Task: estimate the LDA result for Hf4CN3 (R-3m, no. 166) (remark: doubtful: it includes the strain energy of another functional's geometry).
Answer: energy relative to the C2/m (form 1) phase 13.50 meV atom⁻¹

Q: What does PBEsol give for La3Al3N2O6 (Cm, no. 8) (+3% uniaxial strain along [010])?
A: The calculated E_g (direct) is 2.389 eV.

Q: What does HSE06@PBE give for WZ aluminum arsenide?
A: The calculated E_g (direct) is 2.378 eV.
Measurements on AlAs (zincblende, F-43m) find a smallest direct gap of 3.0 eV.

Q: What does PBE+D3+SOC give for wurtzite cadmium sulphide (P63mc, no. 186) (remark: doubtful: it includes the strain energy of another functional's geometry)?
A: The energy relative to zinc blende is -0.44 meV atom⁻¹.

Q: What does PET-MAD-S 1.6 (machine-learned potential) give for AlCu (P21/m) (+2% biaxial strain in the (010) plane)?
A: The atomic volume is 13.8 Å^3/atom.
In experiments on unstrained AlCu (C2/m), the volume is 14.03 Å³/atom (diffraction).

Task: estimate the SevenNet-0 (machine-learned potential) result for TiTaGe2Si2 (C2).
Answer: atomic volume 15.4 Å^3/atom

Q: What does HSE06 give for a sheet of MoTe2?
A: The ionization energy is 5.23 eV.

Task: estimate the WC result for LaGa6 (Pm-3m).
Answer: atomic volume 28.8 Å^3/atom

Q: What does HSE06@PBE give for a sheet of GaS (on the lattice of GaSe)?
A: The calculated VBM–CBM gap is 2.26 eV.

Q: What does r2SCAN give for ThPb (R-3m, no. 166)?
A: The crystallographic density D_x is 12.02 g/cm^3, the average nearest-neighbor distance is 3.469 Å, the cell length a is 3.535 Å, the unit cell dimension c is 16.83 Å and the smallest separation between any lead atom and another atom is 3.469 Å.
Experimentally, ThPb (tetragonal, related to α-ThSi2, I41/amd) has a density of 12.51 g/cm³ (X-ray density, X-ray powder diffraction).

Q: What does r2SCAN give for a sheet of Ta3TiSe8?
A: The density of states within about 0.2 eV of the Fermi energy is 0.396 states/eV per atom.

Task: estimate the LDA result for RuCo (Cmmm) (remark: doubtful).
Answer: formation enthalpy 0.45 eV atom⁻¹

Q: What does PBEsol give for AuAlF4 (Cmmm) (on the lattice of AgAlF4) (remark: doubtful)?
A: The average electronic part of the relative permittivity is 3.095 and the zero-frequency electronic refractive index (directional average) is 1.759.

Q: What does revPBE give for ScVPSb (P63mc)?
A: The calculated VBM–CBM gap is 0.00 eV.

Q: What does r2SCAN give for cubic cesium tin trichloride (Pm-3m, no. 221)?
A: The Poisson's ratio (Hill) is 0.315, the longitudinal wave speed c_L in a polycrystal is 3.449 km s⁻¹, the polycrystalline transverse sound velocity is 1.792 km s⁻¹ and the elastic-constant Debye temperature T_D is 183.2 K.

Task: estimate the r2SCAN result for diamond cubic Si (Fd-3m).
Answer: bulk modulus 98 GPa
Experimentally, Si (Fd-3m) has a bulk modulus of 97.8 GPa.

Task: estimate the PET-OMat-S (machine-learned potential) result for MnCoC2O6 (R-3).
Answer: single-crystal elastic constant C44 42.23 GPa, Poisson's ratio (Hill) 0.291, longitudinal wave speed c_L in a polycrystal 6.697 km s⁻¹, polycrystalline transverse sound velocity 3.633 km s⁻¹ and elastic-constant Debye temperature T_D 556.4 K

Task: estimate the PBE result for CdSc2O4 (Fd-3m).
Answer: minimum optical phonon frequency ω_min at the Γ point (imaginary modes negative) 120.7 cm⁻¹

Q: What does LDA give for PbZnSe2 (P3m1, no. 156)?
A: The atomic volume is 22.8 Å^3/atom.

Q: What does PBE give for LiCrC2O6 (R32, no. 155) (remark: doubtful)?
A: The electron effective mass is 5.21 m₀.

Task: estimate the PBE result for Sc2Ni5B4 (Pbam).
Answer: atomic volume 10.3 Å^3/atom

Q: What does PET-OMat-S (machine-learned potential) give for Na4Mg2CS2 (P4/mmm, no. 123)?
A: The atomic volume is 20.7 Å^3/atom.

Task: estimate the PBE result for CsRbZrCl6 (F-43m, no. 216) (+1.6% uniaxial strain along [110], other dimensions held) (remark: doubtful).
Answer: harmonic mean of the directional hole effective masses 2.227 m₀

Task: estimate the GW (G0W0 from PBE) result for ordered ZnS0.5Se0.5 (P3m1, no. 156).
Answer: calculated VBM–CBM gap 2.48 eV

Task: estimate the LDA result for Sc2InN3 (I4/mmm, no. 139).
Answer: calculated VBM–CBM gap 0.45 eV

Task: estimate the PBE result for SnGeSeTe (R3m, no. 160).
Answer: atomic volume 28.3 Å^3/atom

Task: estimate the vdW-DF-cx result for TaMoSe4 (P-6m2, no. 187).
Answer: density of states within about 0.2 eV of the Fermi energy 0.427 states/eV per atom

Q: What does r2SCAN give for ordered BeTe0.25S1.75 (F-43m, no. 216) (remark: doubtful)?
A: The density of states within about 0.4 eV of the Fermi energy is 0.459 states/eV per atom.

Q: What does PBEsol give for ordered W0.75Mo0.25Se2 (Pmm2, no. 25) (remark: doubtful)?
A: The electron effective mass is 0.69 m₀.

Task: estimate the PBEsol result for CaZnSeTe (R3m, no. 160).
Answer: minimum optical phonon frequency ω_min at the Γ point (imaginary modes negative) 49.18 cm⁻¹

Task: estimate the PBE result for TaW2Cr2 (I4/mmm, no. 139).
Answer: atomic volume 14.8 Å^3/atom

Task: estimate the MACE-MPA-0 (machine-learned potential) result for Fe5Pt3Ni4 (Pm, no. 6) (+2.4% biaxial strain in the (001) plane, other dimensions held).
Answer: E_strained − E_unstrained 18.96 meV atom⁻¹ and average in-plane normal stress (+ tensile, − compressive) 9.398 GPa